First-principles data

[HSE] antifluorite Rb2O: unit cell dimension a = 6.777 Å; vs lab value: a = 6.71 Å (fluorite)
[RPBE] CeSn3 (space group Pm-3m, cubic): unit cell dimension a = 4.769 Å; vs lab value: a = 4.722 Å (ordered Cu3Au type)
[HSE] Fe2SiO4 (space group Pnma, orthorhombic): unit cell dimension a = 10.497 Å, b lattice parameter = 6.081 Å, lattice constant c = 4.822 Å; vs lab value: a = 10.47, b = 6.086, c = 4.818 Å (296 K, diffraction, on the paper's own axes)
[B3LYP] Cu3N (space group Pm-3m, cubic): unit cell dimension a = 3.870 Å; vs lab value: a = 3.814 Å (anti-ReO3 type, 130 K)
[revPBE] B6O (space group R-3m): unit cell dimension a = 5.416 Å, lattice constant c = 12.387 Å; vs lab value: a = 5.385, c = 12.32 Å (rhombohedral, alpha-boron related, hexagonal setting, powder X-ray diffraction)
[GGA-PBE] Pd2HfIn (space group Fm-3m): unit cell dimension a = 6.595 Å; vs lab value: a = 6.534 Å (polycrystal, powder X-ray diffraction)
[r²SCAN] Heusler Co2TiAl (space group Fm-3m, cubic): unit cell dimension a = 5.817 Å; vs lab value: a = 5.847 Å
[GGA-PBEsol] brownmillerite-type Ca2Fe2O5: unit cell dimension a = 5.391 Å, b lattice parameter = 14.609 Å, lattice constant c = 5.505 Å; vs lab value: a = 5.39, b = 14.68, c = 5.64 Å (diffraction, on the paper's own axes)
[GGA-PBEsol] D0a NbNi3: unit cell dimension a = 4.195 Å, b lattice parameter = 5.048 Å, lattice constant c = 4.496 Å; vs lab value: a = 4.25, b = 5.11, c = 4.54 Å (diffraction, on the paper's own axes)
[PBE+U] BiMnO3 (space group C2/c): unit cell dimension a = 9.743 Å, b lattice parameter = 5.734 Å, lattice constant c = 10.040 Å, angle between the a and c axes = 111.34 degrees; vs lab value: a = 9.541, b = 5.613, c = 9.863 Å (polycrystal, 300 K, neutron powder diffraction, on the paper's own axes)
[OFR2] AuI (space group P42/ncm): unit cell dimension a = 4.240 Å, lattice constant c = 14.244 Å; vs lab value: a = 4.355, c = 13.709 Å (295 K, synchrotron powder XRD)
[GGA-PBEsol] CoSb3 (space group Im-3, cubic): unit cell dimension a = 8.987 Å; vs lab value: a = 9.039 Å (skutterudite, 298 K)